formula; space group; system; functional; remark; result; measured
tetragonal ScZrP; P4/nmm; in the ScTiP lattice; HSE06; -; density of electronic states g(E) within roughly 0.2 eV on either side of the Fermi level 0.596 states/eV per atom; -
rhombohedral Y₂InS; R-3m; -; PBEsol; -; K0 74 GPa; -
Cd2MgSeTe2; Imm2; -; PBEsol; doubtful; "one-third of the trace of the high-frequency dielectric tensor 7.571; static refractive index n(0) averaged over directions 2.752"; -
trigonal InGa₂Al₃P₆; P3m1; -; LDA; -; reciprocal of the direction-averaged inverse hole effective mass 0.360 m0; -
A15 Mo₃Al; -; -; r²SCAN; -; cell volume per atom 15.1 Å3/atom; -
tetragonal K₂CdSiTe₄; I-42m; +2.4% shear deformation between [110] and [001]; DD-r2SCANH; -; calculated lowest direct bandgap 2.334 eV; -
Nb4Mo; I4/m; +0.5% biaxial strain in the (001) plane; PET-OMAD-S (machine-learned potential); -; cell volume per atom 17.1 Å3/atom; -
hexagonal TiAg₃; P6₃/mmc; biaxial ε∥ = +1%, (0001) plane; PBEsol; -; lowest optical phonon frequency at Γ (imaginary shown as negative) 64.02 cm-1; -
tetragonal Sr₂CaGaN₃; P4/mmm; +1.8% shear deformation between [110] and [001]; r²SCAN; -; "strain energy per atom 0.607 meV/atom; shear stress τ 0.588 GPa"; -
rhombohedral Ta₅C₂Ge₂Sn; R3m; -; HSE06; -; cell volume per atom 17.8 Å3/atom; -
orthorhombic Ga₃AlSb₄; Amm2; +2.4% [001] uniaxial strain; HSEsol; -; cell volume per atom 28.5 Å3/atom; -
SrLaAl2Si2; P-3m1; -; PBEsol; -; "density of electronic states g(E) within roughly 0.2 eV on either side of the Fermi level 0.415 states/eV per atom; Hill shear modulus 50.24 GPa; isotropic Young's modulus in the Voigt–Reuss–Hill (VRH) scheme 120.5 GPa; elastic constant C11 161.2 GPa; elastic constant C12 50.38 GPa; elastic constant C13 33.46 GPa"; -
monoclinic InGa₃As₃N; Pm; +1.2% [001] uniaxial strain; PBEsol; -; "strain energy per atom 1.060 meV/atom; uniaxial tensile stress (negative in compression) 1.381 GPa"; -
monoclinic Ag₂HgSnS₃Se; Cm; -; HSE06; -; calculated band gap 0.86 eV; -
monoclinic Cs₂ScAlTe₄; C2; -; r²SCAN; -; "reciprocal of the direction-averaged inverse hole effective mass 1.049 m0; frequency of the highest optical mode at Γ in the computed cell 338.9 cm-1; mixing energy relative to CsAlTe₂ and CsScTe₂ in the C2/c structure -18.47 meV/atom"; -
hexagonal TiSeTe; P6₃mc; -; MS-B86bl; -; calculated band gap 0.00 eV; -
orthorhombic CoPt₂Cu₃; Cmcm; -; HSE06; doubtful; ΔHf -0.19 eV per atom; -
cubic Mn₃Si (trimanganese silicide); Pm-3m; in the Mn₃Ge lattice; HSE06; -; calculated band gap 0.00 eV; unstrained Mn3Si (Fm-3m): band gap = 0 eV (a metal, no gap)
tetragonal Ga₂PN; P4/mmm; biaxial ε∥ = +2.4%, (001) plane; LAK; -; calculated band gap 0.00 eV; -
tetragonal B₂GaAl₂N₅; I-4m2; -; PBEsol; -; calculated band gap 2.50 eV; -
rhombohedral CdTl₄P₄S; R3m; -; LDA; -; ΔHf 0.04 eV per atom; -
tetragonal YZrC₂; P4/mmm; -; LDA; -; ΔHf -0.44 eV per atom; -
monoclinic Pb₂SnMgSe₄; Pm; -; r²SCAN; -; reciprocal of the direction-averaged inverse hole effective mass 0.499 m0; -
tetragonal Y₂RuSi; P4/mmm; -; PBEsol; -; θD^el 311.2 K; -
Sn2Si3; Cm; -; LAK; doubtful: it includes the strain energy of another functional's geometry; ΔHf 0.19 eV per atom; -
monoclinic InGaSSe; Cm; (001) biaxial strain, ε∥ = -2.25%, ε⊥ = 0; r2SCAN+D3(BJ); -; "average nearest-neighbor distance ⟨dNN⟩ 2.428 Å; distance from gallium to the closest atom in its first coordination shell 2.346 Å; longest Ga bond length in the first coordination shell 2.571 Å"; -
hexagonal B₂Cl₃I₃; P-6; at 1 GPa; HSE06+D3; -; change in cell volume -16.69 %; -
rhombohedral BiAsSe₃; R3m; -; rVV10; -; K0 41 GPa; -
wurtzite InAs; P63mc; -0.8% uniaxial strain along [0001]; PET-MAD-S 1.6+D3(BJ) (machine-learned potential); without LO-TO splitting; maximum zone-center phonon frequency (no LO-TO splitting) 214 cm-1; InAs (P63mc): highest zone-centre phonon = 217.2 cm⁻¹ (nanostructure, 78 K, Raman scattering)
Ga3Al5; Cmmm; -; r²SCAN; -; ΔHf 0.08 eV per atom; -
monoclinic Cs₄H₄TeSSe₂; Cm; -; r2SCAN+D3(BJ)-ATM+SOC; -; ΔHf -0.83 eV per atom; -
orthorhombic Al₅PAs₂Sb₂; Imm2; -; PET-OMat-S (machine-learned potential); without LO-TO splitting; maximum zone-center phonon frequency (no LO-TO splitting) 403 cm-1; -